{"formula": "TiMn2S6", "sg": "C2/m", "case": "sheet, 1 layer", "xc": "TM", "electron affinity χ [eV]": 5.66}
{"formula": "MgZn₂S₃", "sg": "No. 119", "case": "As_S defect (next to 4 Zn), 3.7% As doping", "xc": "DFT (r2SCAN)", "theoretical width of the largest electronic gap close to E_F [eV]": 1.965, "theoretical occupied-unoccupied gap [eV]": 0.098}
{"formula": "MgSnP", "sg": "No. 129", "xc": "DFT (LDA)", "mean density of states in a window of roughly ±0.2 eV centred on E_F [states/eV per atom]": 0.246}
{"formula": "In2Te", "sg": "P-3m1", "xc": "r2SCAN+SOC", "mean density of states in a window of roughly ±0.2 eV centred on E_F [states/eV per atom]": 0.302, "average Fermi velocity [10⁵ m/s]": 7.882}
{"formula": "D019 Ni₃In", "case": "(101̄0) surface, 9.1 Å thick film", "xc": "DFT (r2SCAN)", "remark": "doubtful", "WF [eV]": 4.43}
{"formula": "BaHfSe₃", "sg": "No. 63", "case": "(0 0 1) surface, 13.0 Å thick film", "xc": "r2SCAN+SOC", "remark": "doubtful: it includes the strain energy of another functional's geometry", "surface energy γ [J m⁻²]": 0.42}
{"formula": "Ta₃WCo₈", "sg": "No. 156", "case": "Nb_Ta defect (next to 12 Co, 1 Ta and 3 W), 1 in every 9 substituted", "xc": "DFT (r2SCAN)", "ΔE_sub [eV]": 0.21}
{"formula": "Pt₃TeSe₅", "sg": "No. 146", "case": "freestanding sheet, 2-layer slab", "xc": "r2SCAN+D3(BJ)", "theoretical direct gap E_g,dir [eV]": 0.570}
{"formula": "Y2Ir3PdGa4", "sg": "C222", "xc": "HISS", "mean density of states in a window of roughly ±0.4 eV centred on E_F [states/eV per atom]": 0.405}
{"formula": "Ge₂Si₅C", "sg": "No. 8", "case": "(0 1 0) surface, 3.7 Å thick film", "xc": "DFT (r2SCAN)", "electron affinity χ [eV]": 4.59}
{"formula": "Gd3TaO7", "sg": "C2221", "case": "Se substituting for O (site 3 of 5), 1 in 28", "xc": "hybrid DFT (HSE06)", "theoretical width of the largest electronic gap close to E_F [eV]": 3.763, "theoretical occupied-unoccupied gap [eV]": 3.763, "cell spin magnetic moment [μB]": 84, "largest local magnetic moment (spin contribution) [μB]": 6.934}
{"formula": "HfGeO₄", "sg": "No. 141", "xc": "MACE-MPA-0+D3(BJ) (machine-learned potential)", "cell volume per atom [A^3/atom]": 11.7, "observed": "HfGeO4 (I41/a): volume 10.34 Å³/atom (diffraction)"}
{"formula": "Sn₂TiTe₅Se", "sg": "No. 8", "xc": "DFT (LDA)", "mean density of states in a window of roughly ±0.4 eV centred on E_F [states/eV per atom]": 0.698}
{"formula": "Au₂Cu₈Ge", "sg": "No. 12", "case": "(1 1 0) surface, 9.6 Å thick film", "xc": "r2SCAN+SOC", "WF [eV]": 4.60}
{"formula": "K5AuBi2", "sg": "R-3m", "case": "neutral Au-on-Bi antisite, 32-atom cell", "xc": "DFT (LDA)", "remark": "doubtful: the moment doesn't fit the electron count, so bands are partly filled on this k-mesh", "theoretical width of the largest electronic gap close to E_F [eV]": 0.201, "theoretical occupied-unoccupied gap [eV]": 0.000}
{"formula": "TiNb₂Ru₃", "sg": "No. 164", "case": "(101̄0) surface, 15.2 Å thick film", "xc": "HISS", "remark": "doubtful: it includes the strain energy of another functional's geometry", "surface energy γ [J m⁻²]": 2.66}
{"formula": "TiAg3Zn12", "sg": "P4/mmm", "xc": "DFT (LDA)", "mean density of states in a window of roughly ±0.4 eV centred on E_F [states/eV per atom]": 0.336}
{"formula": "LiFeSiO₄", "sg": "No. 7", "xc": "HISS", "theoretical width of the largest electronic gap close to E_F [eV]": 5.278, "theoretical occupied-unoccupied gap [eV]": 5.278, "largest local magnetic moment (spin contribution) [μB]": 4.079}
{"formula": "SrVP₂O₈", "sg": "No. 12", "case": "neutral v_Sr defect, supercell size: 48 atoms", "xc": "hybrid DFT (HSE06)", "remark": "doubtful", "theoretical width of the largest electronic gap close to E_F [eV]": 1.171}
{"formula": "TiAlN", "sg": "No. 119", "case": "(1 0 0) surface, 4.2 Å thick film", "xc": "hybrid DFT (HSE06)", "mean density of states in a window of roughly ±0.2 eV centred on E_F [states/eV per atom]": 0.489}
{"formula": "KInS", "sg": "No. 63", "case": "(0 0 1) surface, 12.0 Å thick film", "xc": "DFT (LDA)", "electron affinity χ [eV]": 2.96}
{"formula": "In₆AlPSb₆", "sg": "No. 1", "case": "neutral V_In defect (site 2 of 6), 28-atom simulation cell, with respect to the elemental phases", "xc": "r2SCAN+D3(BJ)", "remark": "doubtful", "formation energy E_f [eV]": 3.11}
{"formula": "La₂GaTe", "sg": "No. 63", "case": "Cd_Ga defect, 1 in every 8 substituted", "xc": "DFT-PBEsol", "ΔE_sub [eV]": 0.80}
{"formula": "BiAsSe₃", "sg": "No. 160", "case": "Si_As defect, 1 in every 7 substituted", "xc": "hybrid DFT (HSE06)", "cell spin magnetic moment [μB]": 1, "largest local magnetic moment (spin contribution) [μB]": 0.258}
{"formula": "RbIn4I5", "sg": "I4/m", "case": "(110) surface, 7.7 Å film", "xc": "DFT (r2SCAN)", "VBM depth below vacuum [eV]": 5.41}
{"formula": "ZrZn₃", "sg": "No. 221", "xc": "DFT (r2SCAN)", "mean density of states in a window of roughly ±0.4 eV centred on E_F [states/eV per atom]": 0.609}
{"formula": "HoAu₂Si₂", "sg": "No. 139", "xc": "PBEsol+SOC", "mean density of states in a window of roughly ±0.2 eV centred on E_F [states/eV per atom]": 0.900, "largest local magnetic moment (spin contribution) [μB]": 3.372, "magnitude of the largest atomic orbital magnetic moment [μB]": 3.803}
{"formula": "Ag₂TeI₆", "sg": "No. 162", "case": "freestanding sheet, 2-layer slab", "xc": "DFT (r2SCAN)", "theoretical energy band gap [eV]": 1.70}
{"formula": "BaCo₂B₂", "sg": "No. 139", "case": "(1 0 0) surface, 12.6 Å thick film", "xc": "r2SCAN+rVV10", "mean density of states in a window of roughly ±0.2 eV centred on E_F [states/eV per atom]": 0.517}
{"formula": "Ru₂RhCoAl₄", "sg": "No. 160", "case": "(112̄0) surface, 4.2 Å thick film", "xc": "r2SCAN+SOC", "net magnetic moment μ [μ_B/atom]": 0.31}
{"formula": "MnAu₂Al", "sg": "No. 123", "case": "neutral Mn_Al defect, 32-atom simulation cell, with respect to the elemental phases", "xc": "DFT-PBEsol", "remark": "not the ground state", "formation energy E_f [eV]": 1.02}
{"formula": "Mg₆Ir", "sg": "No. 63", "case": "neutral Cᵢ defect, supercell size: 42 atoms", "xc": "DFT (LDA)", "mean density of states in a window of roughly ±0.4 eV centred on E_F [states/eV per atom]": 0.418}